HSE06+D3(BJ) gives Se on the Br site (site 1 of 3) in ZrIBr2 (Amm2) (1 of 16 replaced) a calculated widest DOS gap near the Fermi level EF of 0.482 eV and a calculated ε(lowest unoccupied) − ε(highest occupied) of 0.000 eV.
hybrid DFT (HSE06) predicts that a sheet of Mo4S5Se2Te has a calculated widest DOS gap near the Fermi level EF of 2.060 eV and a calculated ε(lowest unoccupied) − ε(highest occupied) of 2.060 eV.
DFT (PBEsol) predicts that Pd on the Li site (3-fold site) in Li2O (Pnma) (6.25% Pd-doped) has a calculated widest DOS gap near the Fermi level EF of 1.393 eV and a calculated ε(lowest unoccupied) − ε(highest occupied) of 0.482 eV. In experiments on undoped Li2O (Fm-3m), the band gap is 8.0 eV.
hybrid DFT (HSE06) gives melilite-type Sr2MnGe2OS6 (remark: not the ground state) a calculated widest DOS gap near the Fermi level EF of 3.193 eV, a calculated ε(lowest unoccupied) − ε(highest occupied) of 3.193 eV and a maximum spin magnetic moment on a single atom of 4.457 μ_B. Experimentally, it has a band gap of 3.51 eV (optical).
rVV10 gives a neutral Te vacancy (next to 4 Cd) in Cd4HgSeTe4 (Cm) (30-atom cell) a calculated widest DOS gap near the Fermi level EF of 0.644 eV and a calculated ε(lowest unoccupied) − ε(highest occupied) of 0.644 eV.
HISS predicts that Pb on the Sc site in a sheet of Sc2Se3 (1 of 14 replaced) has a calculated widest DOS gap near the Fermi level EF of 1.311 eV, a calculated ε(lowest unoccupied) − ε(highest occupied) of 0.950 eV, a cell spin magnetic moment of 1 μ_B and a maximum spin magnetic moment on a single atom of 0.167 μ_B.
hybrid DFT (HSE06) predicts that Cr substituting for Ti in 1T-TiS2 (P-3m1) (1 in 9) (remark: doubtful: the moment doesn't fit the electron count, so bands are partly filled on this k-mesh) has a calculated widest DOS gap near the Fermi level EF of 0.585 eV, a calculated ε(lowest unoccupied) − ε(highest occupied) of 0.000 eV, a cell spin magnetic moment of 2.75 μ_B and a maximum spin magnetic moment on a single atom of 2.933 μ_B. As measured, undoped TiS2 (C6, P-3m1) has an optical gap of 0.7 eV (298 K, Ti1+xS2, x near 0).
r²SCANh predicts that BaCdOPo (P6_3mc) has a calculated widest DOS gap near the Fermi level EF of 1.687 eV and a calculated ε(lowest unoccupied) − ε(highest occupied) of 1.687 eV.
hybrid DFT (HSE06) predicts that a neutral La vacancy in Ba2LaNbO6 (I4/m) (40-atom cell) has a calculated widest DOS gap near the Fermi level EF of 2.303 eV, a calculated ε(lowest unoccupied) − ε(highest occupied) of 0.406 eV, a cell spin magnetic moment of 3 μ_B and a maximum spin magnetic moment on a single atom of 0.564 μ_B.
DFT (PBEsol) gives Mg2CuAs2O8 (P-1) (remark: doubtful) a calculated widest DOS gap near the Fermi level EF of 1.373 eV.
DFT (LDA) predicts that KVS2O8 (R-3) has a calculated widest DOS gap near the Fermi level EF of 2.186 eV and a calculated ε(lowest unoccupied) − ε(highest occupied) of 0.000 eV.
PBE0 gives chalcopyrite CuAlTe2 a calculated widest DOS gap near the Fermi level EF of 2.785 eV and a calculated ε(lowest unoccupied) − ε(highest occupied) of 2.785 eV. Measurements on CuAlTe2 (I-42d) find a band gap of 2.06 eV.
hybrid DFT (HSE06) predicts that Sr on the Rb site (site 1 of 3) in Rb3KAu2Sb2 (Pm) (1 of 12 replaced) has a calculated widest DOS gap near the Fermi level EF of 1.405 eV and a calculated ε(lowest unoccupied) − ε(highest occupied) of 0.000 eV.
HISS predicts that a neutral Si-on-S antisite (site 2 of 6) in Ag2In2SiS6 (Cc) (44-atom cell) has a calculated widest DOS gap near the Fermi level EF of 1.186 eV and a calculated ε(lowest unoccupied) − ε(highest occupied) of 1.186 eV. When undoped Ag2In2SiS6 (Cc) is measured, the optical gap is 2.06 eV (single crystal, 200 K).
hybrid DFT (HSE06) predicts that Cd on the Mg site in MgAl2O4 (I4_1/amd) (1 of 4 replaced) has a calculated widest DOS gap near the Fermi level EF of 6.005 eV and a calculated ε(lowest unoccupied) − ε(highest occupied) of 6.005 eV.
r²SCAN+D3(BJ) predicts that Al3BP3As (Pmm2) has a calculated widest DOS gap near the Fermi level EF of 1.023 eV and a calculated ε(lowest unoccupied) − ε(highest occupied) of 1.023 eV.